- tantalum digermanide (TaGe$_{2}$) [#70]: CHGNet 0.3.0 (machine-learned potential) volume per atom 16.5 A^3/atom; vs observed: TaGe2 (P6222): volume = 15.79 Å³/atom (diffraction)
- AgNiZn2 [P4/mmm]: SOGGA wavenumber of the lowest-lying optical phonon at the Brillouin zone centre (negative if imaginary) 121.7 cm-1